Calculated properties

| compound | space group | system | functional | remark | result | experiment |
|---|---|---|---|---|---|---|
| ordered ZnS0.5Se0.5 | P-4m2, #115 | +1.5% biaxial strain in the (001) plane | DFT (PBEsol) | - | static permittivity 9.8 | - |
| NiAs-type ScTe | P63/mmc | - | DFT (PBEsol) | - | lattice constant a 4.035 Å; lattice constant c 6.961 Å; density 5.840 g/cm³; mean distance to the nearest neighbour 2.908 Å | a = 4.12, c = 6.748 Å (NiAs type), density 5.65 g/cm³ (hexagonal, 298 K) |
| TaNbC2 | P-6m2 | - | MS2 | - | density of states within about 0.2 eV of the Fermi level 0.443 states/eV per atom; mean Fermi velocity 6.013 10⁵ m/s | - |
| Ta3Sb | Pm-3n, #223 | - | DFT (PBEsol) | without LO-TO splitting | top optical phonon 219 cm-1 | - |
| hcp zinc metal | P6_3/mmc, #194 | -2.4% biaxial strain in the (0001) plane | r2SCAN meta-GGA | doubtful | mean Fermi velocity 14.73 10⁵ m/s; energy relative to the unstrained cell 3.277 meV/atom | - |
| w-boron nitride | - | at 10 GPa | DFT-LDA | - | mean electron mass 0.41 m_e | - |
| MoVC | P3m1, #156 | - | PET-OMat-S (machine-learned potential) | - | energy of formation -0.35 eV/atom | - |
| hexagonal close-packed yttrium | - | - | r2SCAN meta-GGA | - | lowest optical phonon at the zone centre (negative if imaginary) 84.88 cm⁻¹; resistivity from phonons at 300 K (in the basal plane) 90.29 μΩ cm; electron-phonon coupling constant λ 0.717; electrons' mean free path at 300 K 1.965 nm | resistivity 72.5 μΩ cm (in the basal plane, 295 K, handbook value), electron–phonon coupling constant 0.3 (α) |
| titanium | Fm-3m, #225 | +0.8% biaxial strain in the (111) plane | GFN1-xTB (tight binding) | - | energy relative to the unstrained cell 2.725 meV/atom; mean in-plane stress, positive in tension 1.962 GPa | - |
| beta-elemental tin | I4_1/amd, #141 | - | DFT (PBEsol) | without LO-TO splitting | top optical phonon 132 cm-1 | highest zone-centre phonon 125.1 cm⁻¹ (beta-Sn, body-centred tetragonal, 300 K, Raman scattering) |
| Y3AgIr2 | P-3m1, #164 | - | DFT (PBEsol) | - | bulk modulus 120 GPa | - |
| wurtzite zinc(II) sulfide | - | +2% biaxial strain in the (0001) plane | PBEsol+D3(BJ) | - | hole mass (harmonic mean over directions) 0.404 m_e; energy relative to the unstrained cell 7.257 meV/atom; mean in-plane stress, positive in tension 3.105 GPa | unstrained ZnS (P63mc): hole mass 0.49 m_e (in the basal plane, top) |